DFT results

According to r²SCAN+rVV10, SbSe2 in C2/m, #12 has an ω_max of 264 1/cm, an average phonon frequency ⟨ω⟩ of 121 1/cm, a Debye temp. (from avg. phonon frequency) of 232 K, a widest phononic band gap of 22 1/cm, a zero-point energy correction of 22.5 meV/atom and a constant-volume specific heat capacity at 298 K of 0.258 J/g·K.
At the r²SCAN+U level, BaCoP2O7 in P-1 shows an ω_max of 1254 1/cm, a highest LO phonon frequency at Γ of 1254 1/cm, an average phonon frequency ⟨ω⟩ of 467 1/cm, a Debye temp. (from avg. phonon frequency) of 897 K, a widest phononic band gap of 135 1/cm and a zero-point energy correction of 86.9 meV/atom.
According to r²SCAN+rVV10, Tl2PaBr6 in P21/c, #14 has an ω_max of 205 1/cm, a highest LO phonon frequency at Γ of 205 1/cm, an average phonon frequency ⟨ω⟩ of 81 1/cm, a Debye temp. (from avg. phonon frequency) of 156 K, a widest phononic band gap of 57 1/cm and a zero-point energy correction of 15.1 meV/atom.
At the r²SCAN+rVV10 level, Ca3SnSe4 in P4/mmm, #123 shows an ω_max of 252 1/cm, a highest LO phonon frequency at Γ of 252 1/cm, an average phonon frequency ⟨ω⟩ of 136 1/cm, a Debye temp. (from avg. phonon frequency) of 260 K, a widest phononic band gap of 0 1/cm and a zero-point energy correction of 25.2 meV/atom.
According to r2SCAN meta-GGA, Hf2TiO6 in P42/mnm, #136 has an ω_max of 806 1/cm, an average phonon frequency ⟨ω⟩ of 358 1/cm, a Debye temp. (from avg. phonon frequency) of 687 K, a widest phononic band gap of 34 1/cm, a zero-point energy correction of 66.6 meV/atom and a constant-volume specific heat capacity at 298 K of 0.343 J/g·K.
At the r²SCAN+rVV10 level, Te3SeO8 in P-1, #2 shows an ω_max of 823 1/cm, a highest LO phonon frequency at Γ of 823 1/cm, an average phonon frequency ⟨ω⟩ of 335 1/cm, a Debye temp. (from avg. phonon frequency) of 642 K, a widest phononic band gap of 77 1/cm and a zero-point energy correction of 62.3 meV/atom.
At the r2SCAN meta-GGA level, RbSm2CuS4 in Cmcm shows an ω_max of 330 1/cm, a highest LO phonon frequency at Γ of 326 1/cm, an average phonon frequency ⟨ω⟩ of 166 1/cm, a Debye temp. (from avg. phonon frequency) of 318 K, a widest phononic band gap of 30 1/cm and a zero-point energy correction of 30.8 meV/atom.
At the r²SCAN+U level, Ta3VO8 in Cm, #8 (remark: has imaginary modes; may be too low, without LO-TO splitting) shows an ω_max of 897 1/cm.
At the r²SCAN+rVV10 level, SeO2 (selenious anhydride) in P212121, #19 shows an ω_max of 975 1/cm, a highest LO phonon frequency at Γ of 975 1/cm, an average phonon frequency ⟨ω⟩ of 359 1/cm, a Debye temp. (from avg. phonon frequency) of 689 K, a widest phononic band gap of 169 1/cm and a zero-point energy correction of 66.8 meV/atom.
At the r²SCAN+U level, Cr3BO6 in Pnma, #62 shows an ω_max of 1090 1/cm, a highest LO phonon frequency at Γ of 1088 1/cm, an average phonon frequency ⟨ω⟩ of 497 1/cm, a Debye temp. (from avg. phonon frequency) of 954 K, a widest phononic band gap of 82 1/cm and a zero-point energy correction of 92.5 meV/atom.
When GaN (F-43m) is measured, the zone-centre LO phonon is 742 cm⁻¹ (zincblende). When GaN (P63mc) is measured, the Debye temperature is 600 K (298 K). At the r2SCAN meta-GGA level, zinc blende gallium mononitride shows an ω_max of 735 1/cm, a highest LO phonon frequency at Γ of 734 1/cm, an average phonon frequency ⟨ω⟩ of 422 1/cm, a Debye temp. (from avg. phonon frequency) of 809 K, a widest phononic band gap of 199 1/cm and a zero-point energy correction of 78.5 meV/atom.
At the r²SCAN+rVV10 level, HgSbP in P3m1, #156 shows an ω_max of 285 1/cm, an average phonon frequency ⟨ω⟩ of 122 1/cm, a Debye temp. (from avg. phonon frequency) of 235 K, a widest phononic band gap of 71 1/cm, a zero-point energy correction of 22.8 meV/atom and a constant-volume specific heat capacity at 298 K of 0.203 J/g·K.
According to r²SCAN+rVV10, Gd2GeCl2 in P-3m1 (remark: may be too low, without LO-TO splitting) has an ω_max of 229 1/cm.
At the r2SCAN meta-GGA level, Sr2LaSbO6 in R-3, #148 shows an ω_max of 712 1/cm, an average phonon frequency ⟨ω⟩ of 291 1/cm, a Debye temp. (from avg. phonon frequency) of 558 K, a widest phononic band gap of 72 1/cm, a zero-point energy correction of 54.1 meV/atom and a constant-volume specific heat capacity at 298 K of 0.386 J/g·K.
At the r2SCAN meta-GGA level, Sr2Hf7O16 in R-3 shows an ω_max of 789 1/cm, an average phonon frequency ⟨ω⟩ of 345 1/cm, a Debye temp. (from avg. phonon frequency) of 662 K, a widest phononic band gap of 40 1/cm, a zero-point energy correction of 64.2 meV/atom and a constant-volume specific heat capacity at 298 K of 0.288 J/g·K.
At the r²SCAN+rVV10 level, GaAlSe3 in Cc, #9 shows an ω_max of 430 1/cm, a highest LO phonon frequency at Γ of 430 1/cm, an average phonon frequency ⟨ω⟩ of 187 1/cm, a Debye temp. (from avg. phonon frequency) of 358 K, a widest phononic band gap of 34 1/cm and a zero-point energy correction of 34.7 meV/atom.
At the r2SCAN meta-GGA level, KAu(IO3)4 in C2, #5 shows an ω_max of 825 1/cm, a highest LO phonon frequency at Γ of 825 1/cm, an average phonon frequency ⟨ω⟩ of 331 1/cm, a Debye temp. (from avg. phonon frequency) of 634 K, a widest phononic band gap of 135 1/cm and a zero-point energy correction of 61.5 meV/atom.
At the r²SCAN+U level, CaVSi2O6 in C2/c, #15 shows an ω_max of 1149 1/cm, a highest LO phonon frequency at Γ of 1126 1/cm, an average phonon frequency ⟨ω⟩ of 469 1/cm, a Debye temp. (from avg. phonon frequency) of 900 K, a widest phononic band gap of 160 1/cm and a zero-point energy correction of 87.3 meV/atom.
According to r2SCAN meta-GGA, KErO2 in R-3m, #166 has an ω_max of 534 1/cm, a highest LO phonon frequency at Γ of 529 1/cm, an average phonon frequency ⟨ω⟩ of 260 1/cm, a Debye temp. (from avg. phonon frequency) of 499 K, a widest phononic band gap of 17 1/cm and a zero-point energy correction of 48.4 meV/atom.
According to r2SCAN meta-GGA, Cu2CdSiSe2S2 in C2, #5 has an ω_max of 506 1/cm, a highest LO phonon frequency at Γ of 506 1/cm, an average phonon frequency ⟨ω⟩ of 194 1/cm, a Debye temp. (from avg. phonon frequency) of 373 K, a widest phononic band gap of 93 1/cm and a zero-point energy correction of 36.1 meV/atom.
According to r2SCAN meta-GGA, BaSc2(P2O7)2 in P-1, #2 has an ω_max of 1271 1/cm, a highest LO phonon frequency at Γ of 1271 1/cm, an average phonon frequency ⟨ω⟩ of 499 1/cm, a Debye temp. (from avg. phonon frequency) of 958 K, a widest phononic band gap of 150 1/cm and a zero-point energy correction of 92.8 meV/atom.
According to r²SCAN+rVV10, BaV2F12 in C2, #5 has an ω_max of 807 1/cm, a highest LO phonon frequency at Γ of 807 1/cm, an average phonon frequency ⟨ω⟩ of 312 1/cm, a Debye temp. (from avg. phonon frequency) of 598 K, a widest phononic band gap of 106 1/cm and a zero-point energy correction of 58.0 meV/atom.
Experiment gives LiBr (Fm-3m) a zone-centre LO phonon of 325 cm⁻¹ (NaCl type, infrared reflectivity oscillator fit) and a Debye temperature of 246.8 K (NaCl structure, from elastic constants, zero pressure). At the r2SCAN meta-GGA level, rock salt lithium bromide in Fm-3m, #225 shows an ω_max of 357 1/cm, a highest LO phonon frequency at Γ of 335 1/cm, an average phonon frequency ⟨ω⟩ of 150 1/cm, a Debye temp. (from avg. phonon frequency) of 287 K, a widest phononic band gap of 31 1/cm and a zero-point energy correction of 27.8 meV/atom.
Measurements on RbF (Fm-3m) find a zone-centre LO phonon of 286 cm⁻¹ (infrared reflectivity oscillator fit). Measurements on RbF (rock salt, Fm-3m) find a Debye temperature of 215.1 K (single crystal, 295 K, from elastic constants, Hill average of room-temperature elastic constants, ultrasonic pulse). According to r2SCAN meta-GGA, RbF in Pm-3m has an ω_max of 270 1/cm, a highest LO phonon frequency at Γ of 270 1/cm, an average phonon frequency ⟨ω⟩ of 129 1/cm, a Debye temp. (from avg. phonon frequency) of 248 K, a widest phononic band gap of 0 1/cm and a zero-point energy correction of 24.0 meV/atom.
At the r²SCAN+U level, MgNi4O8 in R-3m, #166 shows an ω_max of 683 1/cm, a highest LO phonon frequency at Γ of 675 1/cm, an average phonon frequency ⟨ω⟩ of 442 1/cm, a Debye temp. (from avg. phonon frequency) of 847 K, a widest phononic band gap of 0 1/cm and a zero-point energy correction of 82.2 meV/atom.
According to r²SCAN+U, ZnFeTi(PO4)3 in R3c, #161 has an ω_max of 1259 1/cm, a highest LO phonon frequency at Γ of 1259 1/cm, an average phonon frequency ⟨ω⟩ of 487 1/cm, a Debye temp. (from avg. phonon frequency) of 935 K, a widest phononic band gap of 226 1/cm and a zero-point energy correction of 90.7 meV/atom.
When Cr (Im-3m) is measured, the Debye temperature is 630 K (compiled low-temperature limit). At the r2SCAN meta-GGA level, Cr (elemental chromium) in Im-3m, #229 shows an ω_max of 308 1/cm, an average phonon frequency ⟨ω⟩ of 236 1/cm, a Debye temp. (from avg. phonon frequency) of 453 K, a widest phononic band gap of 0 1/cm, a zero-point energy correction of 43.9 meV/atom and a constant-volume specific heat capacity at 298 K of 0.430 J/g·K.
According to r2SCAN meta-GGA, Ba2ZnWO6 in Fm-3m has an ω_max of 813 1/cm, an average phonon frequency ⟨ω⟩ of 299 1/cm, a Debye temp. (from avg. phonon frequency) of 573 K, a widest phononic band gap of 102 1/cm, a zero-point energy correction of 55.6 meV/atom and a constant-volume specific heat capacity at 298 K of 0.329 J/g·K.
According to r²SCAN+rVV10, Cs2SnSe3 in C2/m, #12 has an ω_max of 283 1/cm, a highest LO phonon frequency at Γ of 283 1/cm, an average phonon frequency ⟨ω⟩ of 99 1/cm, a Debye temp. (from avg. phonon frequency) of 190 K, a widest phononic band gap of 47 1/cm and a zero-point energy correction of 18.4 meV/atom.
According to r²SCAN+rVV10, Ba3FeS5 in Pnma has an ω_max of 416 1/cm.
At the r²SCAN+rVV10 level, Mg2CdZnSe4 in I-42m shows an ω_max of 334 1/cm, a highest LO phonon frequency at Γ of 334 1/cm, an average phonon frequency ⟨ω⟩ of 166 1/cm, a Debye temp. (from avg. phonon frequency) of 319 K, a widest phononic band gap of 49 1/cm and a zero-point energy correction of 31.0 meV/atom.
According to r²SCAN+rVV10, C2H8Co2O8P2 in P21/c has an ω_max of 3618 1/cm and a highest LO phonon frequency at Γ of 3618 1/cm.